Simulation summary

crystal, symmetry, theory, remark, result, experiment
tetragonal CuBiF6, "P42/m, no. 84", DFT-r2SCAN, -, largest site-resolved magnetic moment 1.17 μ_B; magnetisation μ_0M 0.00 T; energy of the lowest non-ferromagnetic order relative to the ferromagnetic state -54 meV per magnetic atom, -
monoclinic Co2Sr2O5, "C2, no. 5", r²SCAN+U, -, largest site-resolved magnetic moment 2.71 μ_B; magnetisation μ_0M 0.00 T; energy of the lowest non-ferromagnetic order relative to the ferromagnetic state -38 meV per magnetic atom, "SrCoO2.5 (Ima2): ordered moment 3.12 μB (for Co, give or take 0.13, the larger of two, on the octahedral site, at 10 K, by neutron diffraction, on a powder)"
monoclinic ScYbLa2O6, "P21/c, no. 14", DFT-r2SCAN, -, largest site-resolved magnetic moment 0.93 μ_B; magnetisation μ_0M 0.08 T; energy of the lowest non-ferromagnetic order relative to the ferromagnetic state 0.0 meV per magnetic atom, -
tetragonal RuNiSrB2, "P4/nmm, no. 129", DFT-r2SCAN, the magnetic order is undecided, largest site-resolved magnetic moment 0.17 μ_B; magnetisation μ_0M 0.04 T; Fermi-level spin polarization magnitude 15 %; energy of the lowest non-ferromagnetic order relative to the ferromagnetic state 0.0 meV per magnetic atom, -